First-principles data

PBEsol predicts that Ti2HfN3 [Immm, no. 71] has a volume of 10.1 Å³/atom. SCAN+rVV10 gives Sr2NbO4 [I4/mmm, no. 139] a volume of 14.5 Å³/atom. PBEsol predicts that ZrIrCoAl [F-43m] has a volume of 14.7 Å³/atom. MACE-MPA-0 (machine-learned potential) gives Ti3C2 [R-3c] a volume of 11.9 Å³/atom. PET-OMAD-S (machine-learned potential) predicts that ordered GeS0.2Se0.2Te0.6 [Cm, no. 8] has a volume of 24.1 Å³/atom. PET-OMAD-S (machine-learned potential) predicts that infinite-layer CaCuO2 ((100) plane strained biaxially by +2%) has a volume of 11.8 Å³/atom. r2SCAN gives SrPb5Te6 [C2/m, no. 12] (P = 3 GPa) a volume of 33.3 Å³/atom. r2SCAN+SOC predicts that ordered In0.25Ga0.75As0.25P0.75 [R3m, no. 160] has a volume of 22.2 Å³/atom. HSE06 gives TiCoAl5 [P4/mmm, no. 123] a volume of 15.0 Å³/atom. HSE06 predicts that SrSnSSe [Pmm2, no. 25] has a volume of 28.4 Å³/atom. r2SCAN predicts that wurtzite AlP [P63mc] (+1% biaxial strain in the (0001) plane) has a volume of 20.8 Å³/atom. r2SCAN+SOC predicts that ordered BaRh2GeAs0.5P0.5 [Amm2, no. 38] has a volume of 21.3 Å³/atom. r2SCAN gives WZn2Ag [P4/mmm] a volume of 15.0 Å³/atom. r2SCAN gives CaZr2Ir2 [I4/mmm, no. 139] ((001) plane strained biaxially by +3%) a volume of 23.0 Å³/atom. PET-OMat-S+D3(BJ) (machine-learned potential) predicts that ordered Ga2.5Al0.5NP2 [P3m1, no. 156] ((11-20) plane strained biaxially by +1.6%) has a volume of 17.6 Å³/atom. When BP (F-43m) is measured, the volume is 11.77 Å³/atom (diffraction). r2SCAN predicts that wurtzite BP [P63mc] has a volume of 11.7 Å³/atom.